Computed values

crystal	symmetry	system	functional	remark	result	measured
hexagonal MoTe2 (molybdenum(IV) telluride)	P-6m2, no. 187	atomically thin sheet, 2-layer slab	HISS	-	E_vac − E_CBM 3.78 eV	MoTe2 (P63/mmc): electron affinity = 4.14 eV (film, 5.6 nm, UPS valence edge combined with the Tauc gap)
hexagonal Sr3MnN3	P6_3/m, no. 176	phosphorus substitutional on nitrogen, 1/12 substitution	MACE-MPA-0 (machine-learned potential)	-	ΔE_sub 0.59 eV	-
tetragonal Ti2Al	I4/mmm, no. 139	cadmium substitutional on aluminum, 1/9 substitution	r2SCAN	-	ΔE_sub 0.92 eV	-
monoclinic VMoAs4(010) slab	Cm, no. 8	slab thickness = 9.8 Å	BEEF-vdW	-	work function φ 4.78 eV	-
hexagonal Ti6TaAlC4	P-6m2, no. 187	neutral titanium-on-tantalum antisite, 48-atom supercell, referenced to the pure elements	r2SCAN	-	defect formation enthalpy ΔH_f -0.13 eV	-
tetragonal Au5AgSb	P4/mmm, no. 123	-	r2SCAN+SOC	-	electronic DOS in a window of about ±0.4 eV centered on the Fermi energy 0.361 states/eV per atom	-
Sr3Ca5	Cmmm	Hf substituting for Ca (site 2 of 3), 1 in 20	PBEsol	-	electronic DOS in a window of about ±0.4 eV centered on the Fermi energy 1.364 states/eV per atom	-
Hf3Ru4Al	R-3m	W substituting for Hf (14-fold site), 1 in 12	r2SCAN	-	length of lattice vector a 4.473 Å; c-axis lattice parameter 21.99 Å; avg. dopant–NN distance (14 neighbors) 2.888 Å; relative change in volume per atom -0.682 %	-
tetragonal W5As4(110) slab	I4/m, no. 87	slab thickness = 13.6 Å	PBEsol	-	surface formation energy 1.19 J/m2	-
MnFe2Ge	-	(110)-oriented film, approximately 8 Å thick, with Ru on the outermost Fe sites	r2SCAN	doubtful	work function φ 4.68 eV	-
Cu2O3	Fdd2	(110) surface, 3.7 Å film	r2SCAN	doubtful: the gap is so narrow that the bands may be crossed or inverted	calculated lowest direct bandgap 0.147 eV	-
tetragonal Zr4TiC5(001) slab	I4/mmm, no. 139	slab thickness = 11.5 Å	r2SCAN	-	work function φ 4.08 eV	-
rhombohedral Nb3V3Pt2(10-10) slab	R32, no. 155	slab thickness = 8.1 Å	r2SCAN	-	electronic DOS in a window of about ±0.2 eV centered on the Fermi energy 1.194 states/eV per atom	-
tetragonal Y6Au4AlGa	I4/mmm, no. 139	-	HSE06	-	average volume per atom 23.3 A^3/atom	-
Ta5Ti3Si8	Cm	-	HSE12s+SOC	-	calculated bandgap energy 0.00 eV	-
tetragonal Cu8Ge(100) slab	I4/mmm, no. 139	slab thickness = 7.6 Å	r2SCAN+SOC	doubtful: it includes the strain energy of another functional's geometry	surface formation energy 1.61 J/m2	-